DFT results

Formula & Symmetry & Case & Theory & Remark & Result & experiment \\
\hline
SiGe & P6$_{3}$/mmc, no. 194 & - & SevenNet-l3i5 (machine-learned potential) & - & bulk modulus 76 GPa & - \\
Cs2AgCrCl6 & P-3m1 & - & DFT (LDA) & - & hole mass (harmonic mean over directions) 3.238 m_e; largest spin moment on one atom 2.709 μB & - \\
VMoC$_{2}$ & P4/mmm, no. 123 & - & DFT-PBE & - & density 7.253 g/cm³; mean distance to the nearest neighbour 2.134 Å; lattice constant a 3.028 Å; lattice constant c 4.267 Å; mean distance from the Mo site to its 6 nearest neighbours 2.139 Å & - \\
hexagonal WN & P$\bar{6}$m2, no. 187 & +0.75% [11$\bar{2}$0] uniaxial strain & MACE-MPA-0 (machine-learned potential) & - & lowest optical phonon at the zone centre (negative if imaginary) 464.2 cm⁻¹ & - \\
P$_{2}$O$_{3}$ & Fd$\bar{3}$m, no. 227 & - & rev-vdW-DF2 & - & volume 16.6 Å³ per atom & P2O3 (P21/m): volume = 16.60 Å³/atom (diffraction) \\
zinc-blende InAs & F-43m & -3% biaxial strain in the (001) plane & DFT-PBE & doubtful: it includes the strain energy of another functional's geometry & energy relative to the unstrained cell 25.20 meV/atom & - \\
CdZn$_{3}$S$_{2}$Se$_{2}$ & P3m1, no. 156 & +1.2% [1$\bar{1}$00] uniaxial strain & SevenNet-0+D3(BJ) (machine-learned potential) & - & volume 22.5 Å³ per atom & - \\
Li$_{2}$PdSb & F$\bar{4}$3m, no. 216 & - & DFT-PBE & - & lowest optical phonon at the zone centre (negative if imaginary) 125.3 cm⁻¹ & - \\
PbGe$_{5}$ & P2$_{1}$, no. 4 & +2% isotropic strain within the (001) plane & DFT-PBEsol & - & calculated band gap 0.00 eV & - \\
Cu$_{3}$TeS$_{3}$Cl & R3m, no. 160 & +1% isotropic strain within the (11$\bar{2}$0) plane & DFT-PBE & doubtful & mean electronic relative permittivity 10.21; long-wavelength refractive index (mean over directions) 3.195 & - \\
LiH$_{2}$OCl & Cmcm, no. 63 & +0.75% isotropic strain within the (100) plane & PBE+D3 & doubtful & hole mass (harmonic mean over directions) 1.730 m_e & - \\
IrCo2Pt & I-4m2 & +1% biaxial strain in the (100) plane, other dimensions held & DFT-PBEsol & - & density of states within about 0.2 eV of the Fermi level 1.527 states/eV per atom; mean Fermi velocity 2.645 10⁵ m/s; spin polarisation near the Fermi level -5.11 %; largest spin moment on one atom 1.477 μB; energy relative to the unstrained cell 4.369 meV/atom; mean in-plane stress, positive in tension 5.556 GPa & - \\
LaPd$_{3}$B & Pm$\bar{3}$m, no. 221 & 16 GPa & DFT-r2SCAN & - & volume 15.4 Å³ per atom & LaPd3B (Pm-3m) at ambient pressure: volume = 15.13 Å³/atom (diffraction) \\
K4Cu3NiF12 & Im-3m & - & PBE+U & - & volume 13.6 Å³ per atom & - \\
MgHg$_{2}$ZnTe$_{4}$ & Pm, no. 6 & 3 GPa & PET-OMat-S (machine-learned potential) & - & volume 32.0 Å³ per atom & - \\
PbGeSi$_{2}$O$_{8}$ & P3m1, no. 156 & - & DFT-PBE & - & hole mass (harmonic mean over directions) 2.717 m_e & - \\